DFT results

compound & symmetry & system & measured & functional & remark & result \\
\hline
Pb3S2Se(1 1 0) & I4/mmm & film 12.2 angstroms in thickness & - & HSE06@PBE & - & ionization potential 4.8 eV \\
rock-salt lithium bromide & - & V_Li⁰, 54-atom host supercell & - & DFT-r2SCAN & - & avg. 1NN radial relaxation around the defect (+ outward, − inward) 0.066 Å; maximum change in position of a host atom 0.078 Å \\
Ni2In3(10-10) & P-3m1 & film 11.3 angstroms in thickness & - & DFT-r2SCAN & - & work function 4.5 eV \\
SnSi7 & P-43m & - & - & DFT-PBE & - & volume 22 Å^3/atom \\
L12 Fe3Pt & Pm-3m & (111) surface, 6.5 Å film & - & DFT-r2SCAN & - & total magnetic moment per atom 2.3 μB/atom \\
Ga3PAsSb & Imm2 & - & - & PBE0@PBE & - & calculated width of the largest electronic gap close to E_F 1.622 eV; calculated ε(lowest unoccupied) − ε(highest occupied) 1.622 eV \\
Mo3Fe2CoB3 & Amm2 & - & - & MACE-MPA-0 (machine-learned potential) & - & G_H 119.6 GPa; polycrystalline Young's modulus (Hill) 315.3 GPa; maximum zone-centre vibrational frequency of the computational cell 507.0 1/cm; mixing energy relative to MoFeB and MoCoB in the P-62m structure -0.617 meV/atom; ν (Hill average) 0.318; longitudinal sound speed in the polycrystalline material 7.101 km s⁻¹ \\
GaAlN2(11-20) & P3m1 & film 9.4 angstroms in thickness & - & HSE06@PBE & - & conduction band minimum below the vacuum level 3.1 eV \\
WRuIr2O8 & Pmmm & neutral Ru-on-Ir antisite (site 1 of 2), 24-atom cell & - & DFT-PBE & - & avg. 1NN radial relaxation around the defect (+ outward, − inward) 0.004 Å; maximum change in position of a host atom 0.058 Å \\
AuAlSn2(11-20) & P-3m1 & film 6.8 angstroms in thickness & - & MACE-MPA-0 (machine-learned potential) & - & surface energy γ 0.5 J/m^2 \\
NiAs-type nickel(II) telluride & P6_3/mmc & - & - & DFT-PBE & - & electronic DOS in a window of about ±0.2 eV centered on the Fermi energy 0.635 states/eV per atom \\
tetragonal copper cadmium germanium selenide & - & Ge_Cu⁰, supercell size: 32 atoms, reference: pure elements & - & DFT-PBE & - & formation energy 1.5 eV \\
GeHfO4(0 1 0) & P2_1/m & film 7.8 angstroms in thickness & - & HSE06@PBE & - & conduction band minimum below the vacuum level 2.9 eV \\
CdZn2Se3(11-20) & P3m1 & film 8.1 angstroms in thickness & - & HSE06@PBE & - & calculated minimum vertical band gap 2.708 eV \\
Pt2GeSi(1 0 0) & Pmma & film 9.9 angstroms in thickness & - & DFT-PBE & - & electronic DOS in a window of about ±0.2 eV centered on the Fermi energy 0.187 states/eV per atom \\
CaZn2Si2 & Imm2 & - & - & DFT (LDA) & - & electronic DOS in a window of about ±0.4 eV centered on the Fermi energy 0.219 states/eV per atom \\
Mg2CdZn2O5 & R3m & - & - & DFT-r2SCAN & - & formation energy -2.0 eV/atom \\
orthorhombic palladium monosilicide & - & - & volume = 14.51 Å³/atom (diffraction) & SevenNet-l3i5 (machine-learned potential) & - & volume 15 Å^3/atom \\
CdZn5 & P-6m2 & V_Zn⁰ (site 3 of 3), 24-atom cell, Cd-rich growth conditions & - & DFT-PBE & - & formation energy 0.2 eV \\
B32 LiCd & - & Hg_Cd, with 12.5% mercury & - & DFT-PBEsol & - & electronic DOS in a window of about ±0.4 eV centered on the Fermi energy 0.296 states/eV per atom \\
Nb2AsP(0 1 0) & Imm2 & film 3.4 angstroms in thickness & - & DFT-PBE & doubtful: it includes the strain energy of another functional's geometry & surface energy γ 1.9 J/m^2 \\
MgSn2Ge3O6 & - & 2D sheet & - & DFT-r2SCAN & - & calculated energy gap 3.0 eV \\
BiSb3Te6 & - & V_Sb⁰ (site 3 of 3) in a sheet, 20-atom host supercell & - & DFT-PBEsol & doubtful & work function 5.0 eV \\
Cs4HgCdTe2 & R-3m & biaxially strained by -2% in the (0001) plane ({111} in cubic notation) & - & rev-vdW-DF2 & - & calculated width of the largest electronic gap close to E_F 1.606 eV; calculated ε(lowest unoccupied) − ε(highest occupied) 1.606 eV \\
Ba2HfO4(0 0 1) & I4/mmm & film 6.8 angstroms in thickness & - & SevenNet-l3i5 (machine-learned potential) & - & surface energy γ 0.5 J/m^2 \\
CuSi2P3(11-20) & P3m1 & film 5.6 angstroms in thickness & - & DFT (LDA) & - & work function 5.1 eV \\
LuAl3O6 & R3 & Ge_Al (site 1 of 3), on 1 of 12 sublattice sites & - & DFT-PBEsol & - & total spin magnetic moment of the cell 1 μB; largest single-site spin moment (m_max) 0.326 μB \\
Al3PSb2 & Cm & - & - & HSE06@PBE & - & calculated width of the largest electronic gap close to E_F 1.512 eV; calculated ε(lowest unoccupied) − ε(highest occupied) 1.512 eV \\
MgZnSnO4 & Imma & - & - & AM05 & - & formation energy -1.9 eV/atom \\
MgZn5O6 & P3m1 & V_Zn⁰ (site 3 of 5), supercell size: 36 atoms, reference: pure elements & - & DFT-r2SCAN & doubtful: it includes the strain energy of another functional's geometry & formation energy 6.1 eV \\
wurtzite zinc oxide & - & V_Zn⁰, 36-atom host supercell & - & PBE+U & doubtful: the moment doesn't fit the electron count, so bands are partly filled on this k-mesh & total spin magnetic moment of the cell 1.839 μB; largest single-site spin moment (m_max) 0.254 μB \\
2H-tantalum disulfide & - & V_S⁰, 24-atom cell, Ta-rich growth conditions & - & rev-vdW-DF2 & - & formation energy 1.1 eV \\